Calculated properties

When Sr₂HfSe₄ (I4/mmm) is calculated with SCAN+rVV10 (remark: doubtful: it includes the strain energy of another functional's geometry), the heat of formation is -1.82 eV atom⁻¹.
We ran DFT (LDA) on AuBiOS (Cmme) (remark: doubtful: it includes the strain energy of another functional's geometry) and found that its heat of formation is -0.77 eV atom⁻¹.
When PbZn₂Se₂Te (P3m1) is calculated with hybrid DFT (HSE06), the heat of formation is -0.57 eV atom⁻¹.
When TiNi₆Si (P4/mmm) is calculated with r2SCAN+rVV10, the heat of formation is -0.46 eV atom⁻¹.
When LuBiAl2O6 (P4/mmm) is calculated with hybrid DFT (HSE06) (remark: doubtful: it includes the strain energy of another functional's geometry), the heat of formation is -2.61 eV atom⁻¹.
We ran DFT (LDA) on C₁₀H₆N₄O₄ (Fmmm) (remark: doubtful: it includes the strain energy of another functional's geometry) and found that its heat of formation is -0.47 eV atom⁻¹.
When Ag₈Pb (I4/mmm) is calculated with MACE-MPA-0 (machine-learned potential), the heat of formation is 0.03 eV atom⁻¹.
We ran DFT (r2SCAN) on IrGe (P2₁/c) and found that its heat of formation is -0.22 eV atom⁻¹. In the lab, IrGe (Pnma) shows a formation enthalpy of -66.2 kJ/mol (by direct synthesis calorimetry).